crystal & space group & case & method & remark & result & measured \\
\hline
Ti2AuAl & I4/mmm & - & LAK & - & average DOS within approximately ±0.2 eV of the Fermi level 1.213 states/eV per atom; average band velocity magnitude at E$_{F}$ 3.049 10⁵ m/s & - \\
MoPt$_{3}$Cu$_{2}$ & P4/mmm & biaxial ε$_{∥}$ = +0.5%, (001) plane & DFT-r2SCAN & - & a-axis lattice constant 2.782 Å; c lattice constant 10.93 Å; crystal density 15.87 g/cm³; nearest-neighbor distance averaged over all atoms 2.661 Å; shortest center-to-vertex distance in the Cu coordination polyhedron 2.618 Å; d$_{max}$ from Cu to its first coordination shell 2.782 Å & - \\
InAsSSe2 & P3m1 & - & DFT-r2SCAN & - & calculated minimum direct energy gap 0.781 eV & - \\
YMnFeGe$_{2}$ & I$\bar{4}$m2 & biaxial ε$_{∥}$ = +0.75%, (001) plane & DFT (LDA) & - & magnetic moment 0.5 μB per atom & - \\
ordered In$_{0.2}$Ga$_{0.2}$Al$_{0.6}$Sb & Cm & biaxial ε$_∥$ = +1.6%, (001) plane & DFT-r2SCAN & - & hole effective mass (harmonic mean over directions) 0.144 m_e; strain energy per atom 4.154 meV per atom; average in-plane normal stress (+ tensile, − compressive) 1.351 GPa & - \\
FePtPdNi & Pmm2 & biaxial ε$_{∥}$ = -2.4%, (100) plane & MACE-MPA-0 (machine-learned potential) & - & strain energy per atom 14.21 meV per atom; average in-plane normal stress (+ tensile, − compressive) -7.301 GPa & - \\
UCo$_{2}$Ge$_{2}$ & I4/mmm & - & DFT-PBEsol & - & atomic volume 15 Å^3/atom & volume 15.81 Å³/atom (diffraction) \\
Cs$_{2}$TlAlCl$_{6}$ & Fm$\bar{3}$m & under biaxial strain of +1.5% in the (111) plane, other dimensions fixed & TASK & doubtful & average electron effective mass 0.50 m_e & - \\